Task: estimate the B3LYP result for CsAg5Te3 (P42/mnm).
Answer: a 15.371 angstrom and c-axis lattice parameter 4.848 angstrom
When it is measured, a = 14.672, c = 4.601 Å (diffraction).

Task: estimate the r2SCANh result for In (I4/mmm).
Answer: a 3.279 angstrom and c-axis lattice parameter 4.849 angstrom
Experiment gives it a = 3.253, c = 4.947 Å (In type, tI2, 298 K).

Task: estimate the vdW-DF2 result for Ti₂AlN (P6₃/mmc).
Answer: a 3.043 angstrom and c-axis lattice parameter 13.742 angstrom
As measured, it has a = 2.994, c = 13.61 Å (H phase, hexagonal).

Task: estimate the revPBE+D3 result for NiO (Fm3̄m) (remark: D3 may have made this false).
Answer: a 4.178 angstrom
When it is measured, a = 4.2 Å (cubic).

Q: What does LDA give for L12 PdCu₃ (Pm3̄m)?
A: The a is 3.612 angstrom.
As measured, it has a = 3.65 Å (L1_2).

Task: estimate the PBE0 result for CsDyCdSe3 (Cmcm).
Answer: a 4.279 angstrom, lattice parameter b 16.200 angstrom and c-axis lattice parameter 11.150 angstrom
As measured, CsDyCdSe3 (Cmcm) has a = 4.242, b = 15.827, c = 11.083 Å (153 K, diffraction, on the paper's own axes).

Task: estimate the LAK result for ZrSeS (P3m1).
Answer: a 3.799 angstrom and c-axis lattice parameter 6.224 angstrom

Task: estimate the PBE+D3 result for SmPO4 (P21/c).
Answer: a 6.366 angstrom, lattice parameter b 6.914 angstrom, c-axis lattice parameter 8.064 angstrom and unit-cell angle β 126.07 °
Measurements on SmPO4 (P21/c) find b = 6.89 Å (powder X-ray diffraction, on the paper's own axes).

Task: estimate the r2SCAN result for RbPSe₆ (Pca2₁).
Answer: a 12.009 angstrom, lattice parameter b 6.982 angstrom and c-axis lattice parameter 11.680 angstrom
Experimentally, it has a = 11.776, b = 6.858, c = 11.46 Å (293 K, diffraction, on the paper's own axes).

Task: estimate the HSE06 result for Na₂In₂GeS₆ (Cc).
Answer: a 12.212 angstrom, lattice parameter b 7.944 angstrom, c-axis lattice parameter 12.412 angstrom and unit-cell angle β 108.61 °
Experiment gives it a = 12.165, b = 7.821, c = 12.236 Å (single crystal, 293 K, single-crystal X-ray diffraction, on the paper's own axes).

Q: What does r2SCAN+D4 give for kagome Fe₃Sn₂ (R3̄m)?
A: The a is 5.316 angstrom and the c-axis lattice parameter is 19.868 angstrom.
Measurements on it find a = 5.344, c = 19.845 Å (rhombohedral).

Q: What does revPBE give for pyrochlore Sn₂Ta₂O₇?
A: The a is 10.778 angstrom.
Measurements on it find a = 10.475 Å (pyrochlore, powder).

Task: estimate the BLYP result for FeB-type YNi (Pnma).
Answer: a 7.180 angstrom, lattice parameter b 4.236 angstrom and c-axis lattice parameter 5.513 angstrom
In the lab, YNi (Pnma) shows a = 7.12 Å (single crystal, single-crystal rotation and Weissenberg X-ray photographs, on the paper's own axes).

Q: What does r2SCAN0 give for pyrite-type MnSe2 (Pa-3)?
A: The a is 6.457 angstrom.
As measured, MnSe2 (Pa-3) has a = 6.43 Å (cubic).

Task: estimate the optB86b-vdW result for szomolnokite (FeSO₄·H₂O) (C2/c).
Answer: a 6.973 angstrom, lattice parameter b 7.661 angstrom, c-axis lattice parameter 7.575 angstrom and unit-cell angle β 116.25 °
Measurements on FeSO4·H2O (C2/c) find a = 7.086, b = 7.554, c = 7.78 Å (monoclinic kieserite type (alpha), single crystal, 293 K, C2/c setting, single-crystal XRD, on the paper's own axes).

Task: estimate the r2SCAN result for Cs₂CdGe₃S₈ (P2₁2₁2₁).
Answer: a 7.492 angstrom, lattice parameter b 13.005 angstrom and c-axis lattice parameter 17.212 angstrom
In the lab, it shows a = 7.419, b = 12.51, c = 17.084 Å (293 K, diffraction, on the paper's own axes).

Q: What does revPBE give for Cs₄Ge(P₂Se₆)₂ (Pca2₁) (remark: it relaxed far from the starting structure)?
A: The a is 16.025 angstrom, the lattice parameter b is 8.353 angstrom and the c-axis lattice parameter is 26.115 angstrom.
Measurements on it find a = 14.327, b = 7.62, c = 24.63 Å (293 K, diffraction, on the paper's own axes).

Q: What does vdW-DF3-opt2 give for Li₂SiO₃ (Cmc2₁)?
A: The a is 9.377 angstrom, the lattice parameter b is 5.373 angstrom and the c-axis lattice parameter is 4.685 angstrom.
Measurements on Li2SiO3 (Cmc21) find a = 9.36, b = 5.395, c = 4.675 Å (diffraction, on the paper's own axes).

Q: What does revPBE+D3 give for khatyrkite (CuAl₂)?
A: The a is 5.923 angstrom and the c-axis lattice parameter is 4.765 angstrom.
Experimentally, it has a = 6.052, c = 4.87 Å (tetragonal).

Q: What does rev-vdW-DF2 give for layered LiVO₂ (R3̄m)?
A: The a is 2.839 angstrom and the c-axis lattice parameter is 14.782 angstrom.
Experimentally, LiVO2 (R-3m) has a = 2.84, c = 14.7 Å (α-NaFeO2 type).

Q: What does PBE give for UAs₂ (P4/nmm)?
A: The a is 3.965 angstrom and the c-axis lattice parameter is 8.076 angstrom.
In experiments on UAs2 (P4/nmm), a = 3.954, c = 8.116 Å (Cu2Sb type (C38), X-ray powder diffraction).

Q: What does optB86b-vdW give for MnPSe₃ (R3̄)?
A: The a is 6.344 angstrom and the c-axis lattice parameter is 19.790 angstrom.
Measurements on it find a = 6.38 Å.

Q: What does HSEsol give for FeB-type MnB (Pnma)?
A: The a is 5.764 angstrom, the lattice parameter b is 2.926 angstrom and the c-axis lattice parameter is 4.229 angstrom.
In the lab, it shows a = 5.58, b = 2.98, c = 4.15 Å (room-temperature XRD, on the paper's own axes).

Q: What does PBEsol give for tetragonal Fe₂B (I4/mcm)?
A: The a is 4.984 angstrom and the c-axis lattice parameter is 4.156 angstrom.
In the lab, it shows a = 5.1, c = 4.24 Å (CuAl2 type (C16)).